Computed values

According to r2SCAN+rVV10, LaCu2GaSe4 [I-42m] has an E_form of -1.0 eV per atom. At the r²SCAN level, SmMgNi4 [F-43m] (remark: 4f moments left out) shows a net magnetic moment μ of 0.1 Bohr magnetons per atom. At the r2SCAN (on a learned potential's structures, which DFT didn't relax again where its forces were small, with any size correction from that potential's own relaxations) level, double perovskite Ca2ScTaO6 (ion: Cu, by: interstitial, directions: 1) shows an Em(Cu_i) of 0.49 eV. At the r2SCAN+rVV10 level, the (100) surface of La2SbO2 [I4/mmm] shows an E_surf of 0.9 J/m². At the r²SCAN level, the (110) surface plane of NaHf4Sn2Si [I4/mcm] shows an E_surf of 0.9 J/m². According to a learned potential (on structures that it relaxed and DFT didn't), Ni5Al3Si7 [C2] (ion: H, by: interstitial, directions: 1) has a ML-potential diffusion barrier for interstitial hydrogen along the most favourable path of 0.26 eV. According to VASP (PBEsol), a solid solution of 47 mol% GaAs in GaP, Mg-doped at a level of 10^15.4 cm⁻³, after growth at 600 °C with anion share 0.7 has a decimal logarithm of the hole number density per cubic centimetre of 15.40, an acceptor ionization energy of 0.0303 eV and a thermodynamic supersaturation of -0.641 eV. At the r²SCAN level, Ca2ErCuH2 [P4mm] (remark: 4f moments left out) shows a maximum magnetic moment on an individual atom of 0.04 Bohr magnetons, a saturation magnetization of 0.03 T and a modulus of the electron spin polarization P(EF) of 9 %. According to GGA-PBEsol, NdZnAsO [R-3m] has a ρ of 6.82 g/cm³. At the rev-vdW-DF2 level, Pb7ZnI16 [Cm] (nonmagnetic calculation) shows an E_form of -0.6 eV per atom. According to r²SCAN, the (10-10) surface of BaPt [P63/mmc] has an E_surf of 0.6 J/m². As measured, PtSb2 (Pa-3) has a volume of 22.28 Å³/atom (diffraction). According to r2SCAN+rVV10, pyrite-type PtSb2 [Pa-3] has a volume per atom of 23 Å3/atom. At the r²SCAN level, the (0001) surface plane of KNb2S4 [P-6m2] (alt. termination) shows an E_surf of 0.7 J/m². According to VASP (HSE06 on PBE+U geometries), Ca in 30 nm of Ga19In17N36 has a trap level above the valence band edge of 0.5124 eV, a capture barrier for electrons of 0.267 eV, a log₁₀ τ_SRH of -6.31 s and a log10 of the internal quantum efficiency (IQE) at 10 A/cm² of 1.86 %. According to r2SCANh, sulvanite-type Cu3NbTe4 has an E_form of -0.4 eV per atom. At the r²SCAN level, the (001) surface of BaRh4Al2As2 [I4/mmm] (another cut) shows an E_surf of 0.8 J/m².